Calculated properties

compound	space group	system	experiment	functional	remark	magnetic moment [μB/atom]
NaMnH<sub>3</sub>	Pm-3m, no. 221	(111) biaxial strain, ε = -0.75%	-	MS2	not the ground state	0.00
MnZnSe<sub>2</sub>	R3m, no. 160	-	-	r²SCAN	not the ground state	1.25
rutile MnF<sub>2</sub>	-	in the FeF<sub>2</sub> lattice	-	PBEsol	-	0.00
GdCo<sub>5</sub>	P6/mmm, no. 191	-4.5% strain applied along the [0001] axis	unstrained GdCo5 (P6/mmm): saturation moment per atom 0.2 μB	WC	-	2.36
KFe2Sb2	I4/mmm	-	-	WC	-	0.82
MnNiP	P-62m	+1.6% biaxial strain in the (0001) plane	-	PBE+rVV10L	-	0.79
Cr<sub>2</sub>NbN<sub>3</sub>	Immm, no. 71	-	-	vdW-DF-cx	-	0.74
Mg<sub>5</sub>Cu<sub>2</sub>O<sub>7</sub>	C2/m, no. 12	-	-	HSE03	-	0.14
Ba<sub>2</sub>LaRuSe<sub>6</sub>	R-3, no. 148	1.5 GPa	-	PBE	-	0.28
fcc Co	-	-	saturation moment per atom 1.7 μB (close-packed cubic)	RPBE	-	1.64
EuIr<sub>2</sub>Ge<sub>2</sub>	I4/mmm, no. 139	-	-	revPBE	-	1.38
L12-ordered Fe<sub>3</sub>Pt	-	-1% strain applied along the [001] axis	unstrained Fe0.75Pt0.25 (alloy, Fm-3m): saturation moment per atom 2.27 μB (experiment)	LDA	-	1.87
CdNi<sub>3</sub>O<sub>4</sub>	Pm-3m, no. 221	+1% strain applied along the [111] axis	-	LDA	doubtful	0.00
SrV<sub>2</sub>C<sub>2</sub>	P4mm, no. 99	FM ordering	-	RPBE	-	0.13
Fe<sub>2</sub>Co<sub>3</sub>Ni<sub>3</sub>	P4mm, no. 99	(001) biaxial strain, ε = +3%	-	RPBE	-	1.52
TiTaO<sub>4</sub>	Cmc2<sub>1</sub>, no. 36	5 GPa	-	PBE	-	0.17
MnSeO<sub>4</sub>	Cmcm, no. 63	FM ordering	-	RPBE+U	-	0.83
CoNi	Fd-3m, no. 227	-	CoNi (alloy, Fm-3m): saturation moment per atom 1.235 μB (magnetic induction)	LDA	-	1.11
VNbO<sub>4</sub>	P-4m2, no. 115	in the LuNbO<sub>4</sub> lattice	-	WC	-	0.33
IrRhCo2	R-3m	+2.25% shear strain between [0001] and [1-100]	-	PBEsol	doubtful	0.99
ZrFe<sub>6</sub>Ge<sub>6</sub>	P6/mmm, no. 191	+4.5% [1-100]/[11-20] shear strain	-	LDA	-	0.63
MnFePtPd	Pmmm, no. 47	-	-	PBEsol	not the ground state	1.87
NiO	I-4m2	-	-	PBEsol	not the ground state; doubtful: it relaxed to a cell whose proportions differ from the given one's by over 8%	0.00
HfZr<sub>2</sub>VN<sub>4</sub>	Pmm2, no. 25	-1.2% strain applied along the [010] axis	-	PBE	-	0.18
Fe4Co3Pd	P4/mmm	P4/mmm order with 33% unlike pairs	-	PBE	-	2.08
VSiO<sub>4</sub>	I4<sub>1</sub>md, no. 109	-	-	r²SCAN	-	0.17
Li4MnCo3O8	P2/m	-	-	PBE	-	0.37
AuMnSb	P4/nmm, no. 129	-	-	LDA	-	1.09
half-Heusler VNiAs	-	-	-	PBE	-	0.65
FeAg	P4/mmm, no. 123	-	-	PBEsol	-	1.44
TiV3O8	P2/m	-	-	LDA	-	0.25
LaBiFe<sub>2</sub>O<sub>6</sub>	R3, no. 146	+1.6% biaxial strain in (0001), no Poisson relaxation	-	HSE06	-	1.00